r²SCAN+D4 run on In2GaAs3 (No. 156) (remark: doubtful: the gap is so narrow that the bands may be crossed or inverted) finished: theoretical smallest direct gap = 0.098 eV
DFT-LDA run on RuCoNiSi6 (No. 107) (remark: doubtful: it includes the strain energy of another functional's geometry) finished: formation energy = -0.47 eV/atom
DFT (PBE) run on SrCaTiSnO6 (No. 82), -1.5% biaxial strain in (100), no Poisson relaxation (remark: doubtful) finished: electron effective mass = 0.77 m_e
MACE-MPA-0 (machine-learned potential) run on Ni2MnGa (No. 139), ε = +3% along [100], all other strain components zero finished: energy relative to the unstrained cell = 7.212 meV/atom, uniaxial stress, positive in tension = 6.205 GPa
DFT (PBEsol) run on Ti2HfCN2 (No. 107), -1.2% (001) biaxial strain finished: volume = 10.1 Å³/atom
HSE06@PBE run on YAs3O8 (No. 8) finished: theoretical smallest direct gap = 3.084 eV
DFT (PBE) run on BaZnAsF (No. 129) finished: density = 5.621 g/cm³, mean distance to the nearest neighbour = 2.632 Å, lattice constant a = 4.271 Å, lattice constant c = 9.606 Å, mean distance from the As site to its 4 nearest neighbours = 2.614 Å [measured: a = 4.235, c = 9.543 Å (powder XRD)]
r²SCAN+rVV10 run on Ba2PbTi3O9 (No. 164) finished: electron effective mass = 0.65 m_e
DFT (PBEsol) run on AgIn (No. 187), +1% uniaxial strain parallel to [11-20] finished: density of states within about 0.2 eV of the Fermi level = 0.288 states/eV per atom, energy relative to the unstrained cell = 0.347 meV/atom, uniaxial stress, positive in tension = 0.513 GPa
DFT (PBE) run on PbSb2O6 (lead metaantimonate) (No. 166) finished: density = 7.472 g/cm³, mean distance to the nearest neighbour = 2.066 Å, lattice constant a = 10.58 Å, lattice constant c = 11.28 Å, mean distance from the Sb site to its 6 nearest neighbours = 2.015 Å
DFT-LDA run on ZrSnSe4 (No. 82) (remark: doubtful) finished: hole mass (harmonic mean over directions) = 0.602 m_e
DFT (PBE) run on SrCaNb2O6 (P4/mmm) finished: formation energy = -2.81 eV/atom
DFT (PBE) run on SnO2 (tin(IV) oxide) (No. 141), in the unit cell of TiO2 finished: hole mass (harmonic mean over directions) = 2.747 m_e
PBE+D3(BJ) run on Au2AgSb (No. 187) finished: volume = 21.7 Å³/atom
DFT (PBEsol) run on MoCo3 (No. 187), in the unit cell of MoRu3 finished: density of states within about 0.2 eV of the Fermi level = 1.232 states/eV per atom, mean Fermi velocity = 2.806 10⁵ m/s, spin polarisation near the Fermi level = -44.82 %, largest spin moment on one atom = 1.822 μB
DFT (PBEsol) run on Pb2HgSTe2 (No. 156), in the unit cell of Cd2HgSTe2 finished: elastic constant C11 = 37.33 GPa, elastic constant C12 = 44.13 GPa, elastic constant C13 = 43.55 GPa, elastic constant C33 = 73.42 GPa, elastic constant C44 = -53.79 GPa
DFT (PBEsol) run on WS2 (tungsten(IV) sulfide), 2D form, in-plane uniaxial ε = +1.5%, ⊥ shortest lattice translation, other dimensions kept constant (remark: doubtful) finished: work function = 5.70 eV
PET-OMat-S (machine-learned potential) run on TaW3S8 (No. 187) (remark: doubtful: it includes the strain energy of another functional's geometry) finished: formation energy = -0.86 eV/atom
DFT (PBE) run on Ni6InSn (P4/mmm) finished: formation energy = -0.12 eV/atom
DFT (PBE) run on K2TlScBr6 (Fm-3m) finished: volume = 39.8 Å³/atom
PBE+D3(BJ) run on AuBiO2 (No. 99) finished: density = 11.74 g/cm³, mean distance to the nearest neighbour = 2.306 Å, lattice constant a = 4.032 Å, lattice constant c = 3.809 Å, mean distance from the Au site to its 4 nearest neighbours = 2.317 Å
DFT (PBE) run on ZrTi2VC4 (No. 47) finished: theoretical band gap = 0.00 eV
DFT (PBEsol) run on Ba2LaAg5Te6 (No. 12) finished: electron effective mass = 0.50 m_e
DFT (PBEsol) run on 4H-Ge (P63/mmc) finished: volume = 23.0 Å³/atom [measured: Ge (Fd-3m): volume 22.64 Å³/atom (298 K, diffraction)]
PBE+D3(BJ) run on SiS2 (silicon(IV) sulfide) (No. 154) finished: theoretical band gap = 2.29 eV
r2SCAN meta-GGA run on 21R-carborundum (No. 160) finished: volume = 10.6 Å³/atom [measured: SiC (P3m1): volume 10.34 Å³/atom (diffraction)]
HSE06@PBE run on MgZnI4 (P2/m) finished: theoretical band gap = 2.83 eV
PBE+D3(BJ) run on ordered GaSe0.5S0.5 (No. 187), P-6m2 ordering, 33% unlike pairs finished: volume = 23.1 Å³/atom
DFT (PBE) run on ordered Ge0.5Si0.5O2 (No. 82), ε = -3% along [100], all other strain components zero (remark: doubtful) finished: hole mass (harmonic mean over directions) = 6.668 m_e
r2SCAN meta-GGA run on Y2NiSiS6 (No. 123) finished: formation energy = -1.01 eV/atom
PBEsol0 run on ordered Mg0.2Zn0.8O (No. 160), +1% (0001) biaxial strain finished: theoretical band gap = 3.29 eV [measured: Mg0.2Zn0.8O (wurtzite, P63mc): band gap 3.58 eV (film, 300 K, UV-Vis transmittance and reflectance)]
DFT-LDA run on brucite-type H2CoO2, +1.6% (0001) biaxial strain finished: magnetic moment = 0.60 μB/atom